Calculated properties

RbIn2Te4 in C2/m / r²SCAN+rVV10 / formation enthalpy -0.6 eV atom⁻¹
GaTaO4 (gallium tantalum oxide) in I4_1md, no. 109 / r2SCAN meta-GGA / formation enthalpy -2.6 eV atom⁻¹
Ba3CaAl8O16 (barium calcium aluminum oxide) in P-31m, no. 162 / r2SCAN meta-GGA / formation enthalpy -3.3 eV atom⁻¹
Y3SbO7 in Cmcm / r2SCAN meta-GGA / formation enthalpy -3.2 eV atom⁻¹
Hf3Nb6C8 in P-31m / r2SCAN meta-GGA / formation enthalpy -0.9 eV atom⁻¹
NdHfGeTaO8 in C2, no. 5 / r2SCAN meta-GGA / formation enthalpy -3.1 eV atom⁻¹
Ba-Ir-Zn compound BaIr2Zn3 in P6/mmm, no. 191 / r2SCAN meta-GGA / formation enthalpy -0.2 eV atom⁻¹
NaLa2NS2 in P-3m1 / r2SCAN meta-GGA / formation enthalpy -1.9 eV atom⁻¹
RhPtGe4 (rhodium platinum germanide) in P4/mmm, no. 123 / r2SCAN meta-GGA / formation enthalpy -0.3 eV atom⁻¹
Ni3GaSi5 (nickel gallium silicide) in P3m1, no. 156 / r2SCAN meta-GGA / formation enthalpy -0.4 eV atom⁻¹
Ti-Pt-Sn compound TiPt6Sn in R-3m, no. 166 / r2SCAN meta-GGA / formation enthalpy -0.7 eV atom⁻¹
PdTi9O20 (palladium titanium oxide) in I-4, no. 82 / r²SCAN+U / formation enthalpy -3.0 eV atom⁻¹
Ca3Mg2Ru2Si2 (calcium magnesium ruthenium silicide) in I4/mmm, no. 139 / r²SCAN+rVV10 / formation enthalpy -0.5 eV atom⁻¹
K2Sn2S5 (potassium tin sulfide) in C2/c, no. 15 / r2SCAN meta-GGA / formation enthalpy -0.9 eV atom⁻¹
BaGaThTaN3 in Cmcm, no. 63 / r2SCAN meta-GGA / formation enthalpy -1.4 eV atom⁻¹
titanite-type CaAlSiO4F / r2SCAN meta-GGA / formation enthalpy -3.4 eV atom⁻¹ [observed: formation enthalpy -2733 kJ/mol (298.15 K, thermodynamic retrieval using the calorimetric entropy)]
Li2ZnGaAlS5 in C2, no. 5 / r²SCAN+rVV10 / formation enthalpy -1.2 eV atom⁻¹
Ni-Ir-Ga compound NiIrGa2 in Fm-3m, no. 225 / r2SCAN meta-GGA / formation enthalpy -0.4 eV atom⁻¹
GaAlTe2 (gallium aluminum telluride) in P6_3mc, no. 186 / r²SCAN+rVV10 / formation enthalpy -0.4 eV atom⁻¹
CsPr3CTe3 in P6_3/m, no. 176 / r²SCAN+rVV10 / formation enthalpy -1.3 eV atom⁻¹
Sr3Cl2F4 in Amm2, no. 38 / r²SCAN+rVV10 / formation enthalpy -3.8 eV atom⁻¹
AgCoSbTe3 in P2_1, no. 4 / r²SCAN+rVV10 / formation enthalpy -0.1 eV atom⁻¹
Hf-Ir-Hg compound Hf2IrHg in P4/nmm, no. 129 / r2SCAN meta-GGA / formation enthalpy -0.5 eV atom⁻¹
Zr5Ge3Te in C2/c / r2SCAN meta-GGA / formation enthalpy -0.9 eV atom⁻¹